Computed values

rhombohedral lead metaantimonate in R-3m (at a pressure of 4.5 GPa) was studied in PET-OMat-S (machine-learned potential), where its volume equals 13 Å³ per atom. In the lab, PbSb2O6 (P-31m) at ambient pressure shows a volume of 14.54 Å³/atom (diffraction).

Within MACE-MPA-0 (machine-learned potential), monoclinic SnSi3O8 in C2 (-3.6% (001) biaxial strain) is found to have a volume of 16 Å³ per atom.

anatase titania in I4_1/amd was studied in DFT (PBE), where its volume equals 12 Å³ per atom. In experiments on TiO2 (I41/amd), the volume is 12.01 Å³/atom (diffraction).

NaNbS2 in P63/mmc (+1.5% biaxial strain in the (11-20) plane) was studied in CHGNet 0.3.0 (machine-learned potential), where its volume equals 18 Å³ per atom. As measured, unstrained NaNbS2 (P63/mmc) has a volume of 17.81 Å³/atom (diffraction).

TiSiO4 in I-4 (-0.5% biaxial strain in the (110) plane) was studied in PET-OMat-S (machine-learned potential), where its volume equals 21 Å³ per atom.

Within r2SCAN meta-GGA, rhombohedral AgCu2Al in R3m (at a pressure of 4.5 GPa) is found to have a volume of 13 Å³ per atom.

monoclinic HfZrTi2O8 in Pm (-1% (001) biaxial strain) was studied in DFT (PBE), where its volume equals 12 Å³ per atom.

Within PBE+D3(BJ), hexagonal GeSiC2 in P-6m2 (-0.75% (0001) biaxial strain) is found to have a volume of 14 Å³ per atom.

Within PET-MAD-S 1.6+D3(BJ) (machine-learned potential), 3C-silicon carbide in F-43m (+1% (001) biaxial strain) is found to have a volume of 10 Å³ per atom. In experiments on unstrained SiC (F-43m), the volume is 10.35 Å³/atom (diffraction).

Within DFT (PBEsol), tetragonal Zn7S5Se2 in I-4m2 is found to have a volume of 20 Å³ per atom.

Within MACE-MPA-0 (machine-learned potential), orthorhombic Na3LiZn2S4 in Imm2 (uniaxial [100] strain of +1.6%) is found to have a volume of 21 Å³ per atom.

Within DFT (PBEsol), tetragonal SrTi2HfO6 in P4/mmm is found to have a volume of 11 Å³ per atom.

theta-aluminum oxide (uniaxial [010] strain of +1.6%) was studied in DFT-LDA, where its volume equals 9 Å³ per atom. Experimentally, unstrained Al2O3 (C2/m) has a volume of 9.37 Å³/atom (diffraction).

cubic Ni4PbMn3O12 in Im-3 was studied in PBE+U, where its volume equals 10 Å³ per atom.

ruthenium metal (+1.5% (10-10) biaxial strain) was studied in GFN1-xTB (tight binding), where its volume equals 14 Å³ per atom. When unstrained Ru (P63/mmc) is measured, the volume is 13.55 Å³/atom (diffraction).

Within DFT (PBEsol), orthorhombic Zr5TiN6 in Pmmm (-3% (001) biaxial strain) is found to have a volume of 11 Å³ per atom.

Pt2SSe3 in P-1 was studied in PBE+D3(BJ), where its volume equals 19 Å³ per atom.

TaMo in Pm-3m (+1% biaxial strain in the (111) plane) was studied in SevenNet-l3i5 (machine-learned potential), where its volume equals 17 Å³ per atom.

Within DFT (PBEsol), rhombohedral InAlSb2 in R3m (+0.75% (0001) biaxial strain) is found to have a volume of 32 Å³ per atom.

hexagonal Al2B2N3As in P-6m2 was studied in rev-vdW-DF2, where its volume equals 14 Å³ per atom.

Within DFT (PBEsol), monoclinic AgIn in C2/m is found to have a volume of 20 Å³ per atom.

Within MACE-MPA-0 (machine-learned potential), trigonal PdAu2Bi in P3m1 (at a pressure of 8 GPa) is found to have a volume of 19 Å³ per atom.

Within DFT (PBE), face-centered cubic tantalum metal is found to have a volume of 19 Å³ per atom. In the lab, Ta (P-421m) shows a volume of 18.44 Å³/atom (295 K, diffraction).

Within DFT (PBE), orthorhombic PtSi2C2Sn in Imm2 (uniaxial [100] strain of -1%) is found to have a volume of 14 Å³ per atom.